NaBaB9O15 (R3c): theory against experiment

### Volume
| source | value | notes |
|---|---|---|
| DFT-r2SCAN | 11.96 Å³/atom | calculated |
| measured | 11.88 Å³/atom | diffraction |